Simulation summary

crystal; space group; case; functional; remark; result; lab value
hexagonal Ni5Co; P-62m, No. 189; -; DFT-PBEsol; -; mean atomic volume 10 Å³ per atom; -
tetragonal YLaS2; P4/mmm, No. 123; -; DFT-PBEsol; -; "mean density of states in a window of roughly ±0.2 eV centred on EF 0.530 states/eV per atom; mean carrier speed at the Fermi energy 6.911 10⁵ m/s; Voigt–Reuss–Hill shear modulus 42.27 GPa; aggregate Young's modulus Y (VRH) 110.5 GPa; elastic stiffness coefficient c11 149.0 GPa; elastic stiffness coefficient c12 110.7 GPa"; -
tetragonal SnBe2GeAs4; I-4, No. 82; +2% (001) biaxial strain; mBEEF; -; "E(ε) − E(0) 7.265 meV/atom; direction-averaged in-plane stress σip (positive for tension) 2.727 GPa"; -
monoclinic CdSr5O6; C2/m, No. 12; -; mBEEF; -; computed bandgap energy 3.2 eV; -
cubic CdSe; Fm-3m, No. 225; +1% (001) biaxial strain; PET-OMat-S (machine-learned potential); without LO-TO splitting; top zone-centre optical mode 93 cm⁻¹; unstrained CdSe (wurtzite, P63mc): zone-centre TO phonon = 166 cm⁻¹ (A1 (E parallel to c))
orthorhombic TaYN2O; Ima2, No. 46; -; DFT (r2SCAN); -; enthalpy of formation -2.2 eV/atom; -
orthorhombic Zn4STe3; Amm2, No. 38; -; DFT (r2SCAN); -; lowest zone-center optical phonon frequency (negative if imaginary) 45.60 cm⁻¹; -
monoclinic Sn2OBr2; C2/m, No. 12; -; DFT (r2SCAN); -; computed direct band gap 2.648 eV; -
wolframite-type NiMoO4; P2/c; -3% biaxial strain in the (001) plane; DFT-PBEsol; not the ground state; mean atomic volume 10 Å³ per atom; -
HfTa2; P-62m; -; DFT-PBEsol; -; mean density of states in a window of roughly ±0.2 eV centred on EF 1.458 states/eV per atom; -
orthorhombic Ca3GeO; Imma, No. 74; -; r2SCAN0; -; mean atomic volume 21 Å³ per atom; Ca3GeO (Pm-3m): volume = 21.14 Å³/atom (diffraction)
tetragonal K4IClBr2; I-4, No. 82; +1.5% (001) biaxial strain; GW (G0W0@r2SCAN); -; computed bandgap energy 6.8 eV; -